SevenNet-l3i5+D3(BJ) (machine-learned potential) run on La3BiS3 (No. 12) finished: lowest zone-centre optic mode frequency (negative when imaginary) = 21.13 1/cm
PBEsol+SOC run on NaDyS2 (No. 166) finished: calculated bandgap = 0.00 eV
vdW-DF3-opt2 run on β-nickel monoaluminide finished: cell volume per atom = 11.9 A^3/atom [experiment: volume = 11.96 Å³/atom (diffraction)]
SevenNet-0 (machine-learned potential) run on Au2AgIn (No. 119) (remark: without LO-TO splitting) finished: highest-frequency Γ mode without LO–TO splitting = 116 1/cm
GW (G0W0@r2SCAN) run on MgVAsO2F8 (No. 8) finished: calculated lowest direct bandgap = 6.452 eV
SG4 run on CdMg2Se3 (Immm) finished: lowest zone-centre optic mode frequency (negative when imaginary) = 67.65 1/cm
GAM run on Ag2MgZnAs2 (P-4m2) finished: lowest zone-centre optic mode frequency (negative when imaginary) = -43.44 1/cm
r²SCAN run on ordered Sn0.5Ge2.5C (No. 160), (0001) in-plane biaxial strain of +1.5% finished: cell volume per atom = 19.2 A^3/atom
r²SCAN run on Zr4CN (No. 65) finished: lowest zone-centre optic mode frequency (negative when imaginary) = 70.32 1/cm
PBEsol run on barium zinc oxysulfide (BaZnOS) (No. 63) (remark: without LO-TO splitting) finished: highest-frequency Γ mode without LO–TO splitting = 600 1/cm
SevenNet-l3i5 (machine-learned potential) run on Co2SiGe2 (No. 164), at the lattice parameters of Co2GaGe2 (remark: without LO-TO splitting) finished: highest-frequency Γ mode without LO–TO splitting = 296 1/cm
PBEsol run on Rb2MgI3Cl (No. 71) finished: E_form = -1.61 eV/atom
HSEsol run on HfNbC2 (No. 166), (11-20) in-plane biaxial strain of +3% finished: mean Fermi speed = 7.200 10⁵ m/s
rVV10 run on PbCdSe2 (No. 156) finished: lowest zone-centre optic mode frequency (negative when imaginary) = 15.39 1/cm
PBEsol run on Al2Rh (No. 47) finished: average DOS within approximately ±0.2 eV of the Fermi level = 0.293 states/eV per atom, unscreened plasma energy averaged over polarisation directions = 4.987 eV, direction-averaged ρλ = 13.81 10⁻¹⁶ Ω m²
r²SCAN run on MgZn4S4Te (No. 1) finished: cell volume per atom = 21.8 A^3/atom